Calculated properties

DFT (r2SCAN) run on N10Ta3V5(1 1 2) surface in No. 63 finished: surface energy per unit area = 1.7 J/m²
Boltzmann equation in PET-MAD, on a structure that the potential relaxed and DFT didn't run on FO2V in No. 63, temperature: 300 finished: MLIP-BTE mean free path Λ_50 at 50% thermal conductivity accumulation at 300 K = 2.9 nm
hybrid DFT (HSE06) run on chalcopyrite As2MgSn finished: computed lowest direct bandgap = 1.30 eV, computed band gap with SOC = 1.21 eV
DFT (r2SCAN) run on B2Co2Li in No. 139 finished: total magnetic moment per atom = 0.0 μB/atom
AMSET without the carriers' screening of phonons (r2SCAN's bands fitted to HSE06's, with spin-orbit coupling) run on Cl5CuSe in No. 5, temperature: 300, bands: hse06, carriers: electrons, doping: 19 finished: electron mobility at 300 K (AMSET) = 12 cm2/V·s, electron drift mobility along the second-best axis at T = 300 K from AMSET = 1 cm2/V·s, ratio of POP to total scattering rate for electrons in the pristine crystal at T = 300 K = 82 %, 1/τ_POP (electrons, pure crystal, 300 K) = 177.1 per ps, electron drift mobility μ computed using AMSET at a carrier density of 10¹⁹ cm⁻³ and 300 K = 10 cm2/V·s, electrical conductivity at an electron concentration of 10¹⁹ cm⁻³ and 300 K (AMSET) = 15 S/cm
DFT (r2SCAN) run on CF7N in No. 8 finished: mean atomic volume = 15 Å³/atom
rev-vdW-DF2 run on GeSe in Cmcm finished: mean atomic volume = 23 Å³/atom [experiment: GeSe (Pnma): volume 22.91 Å³/atom (diffraction)]
DFT (r2SCAN) run on BaFSb in No. 11 finished: mean atomic volume = 29 Å³/atom
r2SCAN+U run on Ca2CuWO6 in P-1, temperature: 300 finished: four-phonon contribution to the total scattering rate of heat-carrying phonons at 300 K (BTE, r2SCAN+U) = 9.7 %, Λ_50 (r2SCAN+U phonon BTE, 300 K) = 23.9 nm
DFT (r2SCAN) run on FeGe7Mn8N16 in No. 81 finished: mean atomic volume = 12 Å³/atom
DFT (PBEsol) run on BeCu2Se4Si in No. 82 finished: hardening of the highest Raman-active phonon for 1% linear compression = 24.9 cm⁻¹
the bands' velocities (r2SCAN, with PBEsol's spin-orbit correction) run on HfN5Sc4 in No. 71 finished: bare plasma frequency from the r2SCAN functional, after any correction for spin-orbit effects = 4.48 eV